Computed values

compound, symmetry, case, functional, remark, result, observed
K3BO3, P63/m, -, HISS, -, calculated smallest direct gap 3.311 eV, -
B3 AlAs, -, applied [001]–[110] shear of +1.5%, GFN1-xTB (tight binding), -, energy relative to the unstrained structure 0.568 meV/atom; shearing stress 0.571 GPa, -
MnFe2Pt, I4/mmm, -, DFT-PBEsol, not the ground state, minimum optical phonon frequency ω_min at the Γ point (imaginary modes negative) 144.2 cm⁻¹, -
RbNa2H3, Immm, under uniaxial strain of +0.75% in the [001] direction, DFT-r2SCAN, -, minimum optical phonon frequency ω_min at the Γ point (imaginary modes negative) 75.32 cm⁻¹, -
cubic SnO2, Pa-3, -, N12, -, cell volume per atom 11.0 Å^3/atom, SnO2 (P42/mnm): volume = 11.97 Å³/atom (diffraction)
ordered Hf0.75Ti0.25Se1.25Te0.75, P3m1, under an applied pressure of 2 GPa, r2SCAN+rVV10, -, N(E) within ~0.4 eV of E_F 0.266 states/eV per atom, -
ordered GaAs0.2Sb0.8, Imm2, -, DFT-PBEsol, -, Hill shear modulus 32.55 GPa; VRH Young's modulus 81.34 GPa; ν_H 0.249; Vickers hardness predicted by an empirical model 4.915 GPa; v_L (polycrystal) 4.195 km/s; polycrystalline shear wave velocity 2.424 km/s, -
PdSn2, Fm-3m, -, DFT-r2SCAN, -, cell volume per atom 22.7 Å^3/atom, PdSn2 (I41/acd): volume = 21.37 Å³/atom (diffraction)
CdInAsS, R3m, under uniaxial strain of -1.5% in the [0001] direction, DFT-r2SCAN, -, energy relative to the unstrained structure 1.653 meV/atom; uniaxial normal stress (compression negative) -1.234 GPa, -
GaSb2BAs4, P3m1, at the lattice parameters of GaAl2BAs4, DFT (LDA), -, N(E) within ~0.2 eV of E_F 0.439 states/eV per atom, -
ordered SnW0.5Mo0.5Se4, P3m1, -, r2SCAN+SOC, -, N(E) within ~0.4 eV of E_F 0.184 states/eV per atom, -
Mg2Cd3S5, Imm2, +1% biaxial strain in the (100) plane, DFT (LDA), -, calculated band gap 1.66 eV, -
Cs2InP, Amm2, -, DFT-HSE06, -, calculated smallest direct gap 0.740 eV, -
YAgSn2S4, P2/m, under uniaxial strain of -2% in the [001] direction, DD-r2SCANH, -, calculated band gap 1.05 eV, -
Mg3SSe2, Immm, -, DFT-PBEsol, -, "minimum optical phonon frequency ω_min at the Γ point (imaginary modes negative) 106.9 cm⁻¹; orientation-averaged phonon thermal conductivity at 300 K 6.563 W/(m K); mean phonon thermal conductivity κ_ph at 300 K, excluding phonon-isotope scattering 6.687 W/(m K)", -
BaPt, R-3m, -, PET-OMat-S (machine-learned potential), -, C11 55.67 GPa; C12 23.62 GPa; C13 -0.21 GPa; C33 -0.34 GPa; C44 -0.18 GPa, -